La2GeSiSe in R3m, rhombohedral by r²SCAN+rVV10 -> atomic volume 25.0 Å^3/atom
NaCu2Si in R-3m, rhombohedral by r²SCAN -> atomic volume 18.4 Å^3/atom
B19 Ti2NiCu in Pmm2, orthorhombic by r²SCAN -> atomic volume 13.7 Å^3/atom
BaGe2F in P4/nmm, tetragonal by r²SCAN+rVV10 -> atomic volume 22.1 Å^3/atom
PtTl2Se in I4/mcm, tetragonal by r²SCAN+rVV10 -> atomic volume 25.3 Å^3/atom
Mo2TcAl2Si4 in C222, orthorhombic by PBEsol -> atomic volume 13.5 Å^3/atom
B2O3-II by r²SCAN+rVV10 -> atomic volume 7.4 Å^3/atom; vs measured: B2O3 (P3121): volume 9.05 Å³/atom (diffraction)
NaTl3Cl4 in Pm-3m by r²SCAN -> atomic volume 31.5 Å^3/atom
Hg7Sb2 in R-3 by r²SCAN+rVV10 -> atomic volume 26.4 Å^3/atom
NaPt3O4 in Pm-3n, cubic by r²SCAN -> atomic volume 11.6 Å^3/atom; vs measured: volume 11.51 Å³/atom (diffraction)
NaSc4Se5 in Immm, orthorhombic by r²SCAN+rVV10 -> atomic volume 20.7 Å^3/atom
LiPdBe2 in P4/mmm, tetragonal by r²SCAN -> atomic volume 11.4 Å^3/atom